Compound  Space group  Functional  Volume [Å3/atom]  experiment
VHf$_4$Sr$_{23}$O$_{32}$  Cmmm, #65  r2SCAN0  17  -
Nb$_3$CsO$_8$  P2$_1$/m, #11  DFT (r2SCAN)  17  -
SnAl$_2$I$_8$  C2/m, #12  r2SCAN+rVV10  42  -
VGe  P213  DFT (r2SCAN)  14  -
barium dititanate (BaTi$_2$O$_5$)  C2, #5  hybrid DFT (HSE06)  13  volume = 12.70 Å³/atom (293 K, diffraction)
SnY$_{12}$Si$_4$S$_{28}$  P1, #1  r2SCAN+rVV10  21  -
TcU$_2$  Cmmm, #65  DFT (r2SCAN)  19  -
spinel MgDy$_2$Se$_4$  -  DFT (r2SCAN)  28  -
RuSc$_6$Te$_2$  P-62m, #189  DFT (r2SCAN)  22  -
Co$_3$Ta$_3$C  Fd-3m, #227  DFT (r2SCAN)  13  -
ZnPrSbO  P4/nmm, #129  DFT (r2SCAN)  21  -
Sc$_5$Si$_2$Sb$_2$  Cmce, #64  DFT (r2SCAN)  22  -